Computed values

With DFT (PBEsol), we obtain for MgPb2SSe2 (space group #36) (cell parameters taken from MgHg2SSe2) (remark: without LO-TO splitting) a highest zone-center phonon frequency of 373 cm⁻¹.
With DFT (PBEsol), we obtain for AgCu2AuSn2 (space group #107) (+5.4% shear, axes [110] and [001]) (remark: without LO-TO splitting) a highest zone-center phonon frequency of 184 cm⁻¹.
Calculations on Pb3ZnSe2Te2 (space group #38) with DFT (PBEsol) (remark: doubtful) yield a mean electron effective mass of 0.16 electron masses.
Calculations on lithium nitride (space group #221) with DFT (r2SCAN) yield a volume of 14.4 Å³ per atom. In the lab, Li3N (P6/mmm) shows a volume of 11.36 Å³/atom (diffraction).